Simulation summary

| Compound | Symmetry | System | lab value | Functional | Remark | Result |
|---|---|---|---|---|---|---|
| TaVN2 | Pmm2 | -3% uniaxial strain along [100] | - | DFT-PBE | - | calculated bandgap 0.00 eV |
| HfNbSe$_4$ | P2/m | under 2 GPa pressure | - | PBE+D3(BJ) | - | volume per atom 21.3 Å^3/atom |
| KBaZrNbO$_6$ | F-43m | - | - | DFT (LDA) | - | hole eff. mass (directional harmonic avg.) 1.328 m₀ |
| GaAl$_5$P$_3$As$_3$ | P3m1 | -2% biaxial strain parallel to (0001) | - | DFT (r2SCAN) | - | length of lattice vector a 3.863 Å; length of lattice vector c 19.50 Å; crystallographic density D$_x$ 3.442 g/cc; avg. NN distance r$_{NN}$ 2.379 Å; shortest Al–neighbor distance in the first coordination shell 2.366 Å; largest Al–ligand distance in the first coordination shell 2.450 Å |
| TeMoO$_6$ | - | freestanding sheet, biaxial in-plane strain ε = +1.5% | - | DFT-PBE | doubtful | vacuum work function 8.51 eV |
| Li$_2$TaOsS$_6$ | R3 | - | - | DFT (r2SCAN) | doubtful: the k-mesh, or the interpolation on it, may be too coarse | DOS(E$_F$) 0.733 states/eV per atom |
| SnPbGe2 | P-4m2 | -0.75% uniaxial strain along [100] | - | DFT-PBEsol | - | calculated bandgap 0.00 eV |
| CrNiAs | P-62m | -3.6% biaxial strain parallel to (0001) | CrNiAs (P-62m): net moment = 0.37 μB/atom (at 4.2 K, from magnetisation, by an Arrott plot, on a polycrystal) | DFT-PBE | - | magnetization M 0.93 μB/atom |
| CsGeI$_3$ | Pm-3m | at the lattice parameters of CsSnI$_3$ | unstrained CsGeI3 (R3m): band gap = 1.63 eV | DFT-PBEsol | - | calculated lowest direct bandgap 0.843 eV |
| monoclinic Cd4SSeTe2 | Pm, no. 6 | - | - | DFT-PBE | - | hole eff. mass (directional harmonic avg.) 0.183 m₀ |
| Cd2SeTe | P-4m2 | - | - | DFT (r2SCAN) | - | E$_f$ -0.64 eV per atom |
| InGa$_3$Te$_4$ | P3m1 | - | - | PET-OMat-S+D3(BJ) (machine-learned potential) | - | E$_f$ -0.29 eV per atom |
| AlGaZnO4 | R3m | -3% uniaxial strain along [11-20] | - | PET-OMat-S (machine-learned potential) | - | volume per atom 10.6 Å^3/atom |
| hexagonal Co9SmMg2 | No. 194 | - | - | DFT-PBE | - | E$_f$ -0.05 eV per atom |
| Cd$_2$HgZnTe$_4$ | P3m1 | ordered, space group P3m1, 10% unlike pairs | - | SevenNet-l3i5 (machine-learned potential) | - | E$_f$ -0.38 eV per atom |
| CdPbSSe | R3m | - | - | PBE+rVV10L | doubtful | electron band mass 0.25 m₀ |
| Cs$_2$S$_3$ | Cmc2$_1$ | - | - | DFT-PBEsol | - | E$_f$ -0.88 eV per atom |
| W$_3$Nb$_2$ | I4/mmm | - | - | DFT-PBE | - | mean density of states in a window of roughly ±0.2 eV centred on E$_F$ 0.518 states/eV per atom |
| Ti$_2$SiGe | P-6m2 | -1.6% biaxial strain parallel to (0001) | - | DFT-PBEsol | without LO-TO splitting | highest Γ-point phonon frequency 418 cm⁻¹ |
| RuPdNi2Ge4 | Pm | - | - | DFT-PBEsol | - | mean density of states in a window of roughly ±0.2 eV centred on E$_F$ 0.339 states/eV per atom |
| NbWMo | P3m1 | at 2 GPa | - | DFT-PBEsol | - | volume per atom 16.0 Å^3/atom |
| CsAu$_3$O$_2$ | P-3m1 | - | - | DFT (r2SCAN) | - | electron band mass 1.02 m₀ |
| TiTa$_2$NbC$_4$ | C2/m | uniaxial [100] strain of -1% | - | PET-MAD-S 1.6 (machine-learned potential) | - | E(ε) − E(0) 1.104 meV atom⁻¹; axial stress under uniaxial loading (tensile positive) -3.230 GPa |
| MgAs$_2$O$_6$ | P-42$_1$m | - | - | DFT (r2SCAN) | doubtful: it includes the strain energy of another functional's geometry | E$_f$ -1.63 eV per atom |